At the DFT (r2SCAN) level, SnSO4 [Cmcm] shows a volume of 15.0 Å³/atom. In the lab, SnSO4 (Pnma) shows a volume of 13.87 Å³/atom (diffraction). According to DFT (r2SCAN), monoclinic Pt₁₅S₁₆Tc [C2/m] has a volume of 17.3 Å³/atom. According to r2SCAN+rVV10, tetragonal Cu₃SbTe₄ [I4̄2m] has a shear modulus of 21 GPa and a Young's modulus of 56 GPa. At the DFT (r2SCAN) level, orthorhombic BaCGe [Cmcm] shows a net magnetic moment of 0.00 μB/atom. At the DFT (r2SCAN) level, a (131)-oriented surface of orthorhombic BaCu₅Si₃ [Cmcm] shows a surface energy of 1.06 J/m2. At the hybrid DFT (HSE06) level, LaYTeO6 [P212121] shows a calculated band gap of 5.21 eV. At the r2SCAN+rVV10 level, tetragonal HgK₂SiTe₄ [I4̄2m] shows a shear modulus of 12 GPa and a Young's modulus of 31 GPa. According to HSE06+D3, tetragonal Cs₂Li₅SbTe₂ [I4/mmm] has a calculated least direct gap of 2.01 eV, a calculated band gap with spin-orbit coupling of 1.78 eV, a density of 4.46 g/cm³ and an energy above competing phases of 28 meV/atom. At the DFT (r2SCAN) level, the (013) surface of TaOsIr [Pnma] shows a surface energy of 2.64 J/m2. At the r2SCAN+U+rVV10 level, trigonal FHMnO [P3̄m1] (remark: the magnetic order is undecided) shows a net magnetic moment of 0.00 μB/atom. At the hybrid DFT (HSE06) level, SrCu2SiSe4 [I-42m] shows a calculated least direct gap of 1.70 eV. According to DFT (r2SCAN), CsY6Si8 [Immm] has a net magnetic moment of 0.00 μB/atom. At the DD-RSH-CAM level, orthorhombic silicon carbide (SiC) [Cmc2₁] shows a calculated band gap of 3.84 eV. As measured, SiC (hexagonal, P63mc) has a band gap of 3.26 eV. According to a learned potential, on a structure that the potential relaxed and DFT didn't, monoclinic Ge₂NaS₈Ta₄ [Pm] has a volume by a learned potential, on a structure that it relaxed and DFT didn't of 19.53 Å³ per atom, a formation energy by a learned potential, on a structure that it relaxed and DFT didn't of -1.053 eV per atom and an energy above rivals by a learned potential, on a structure that it relaxed and DFT didn't of 69 meV per atom. According to DFT-PBEsol, hexagonal B₄Ga₂Ti₃ [P6̄m2] has a formation energy of -0.84 eV/atom. According to DFT (r2SCAN), Sc4S4Br [I4/m] has a net magnetic moment of 0.00 μB/atom.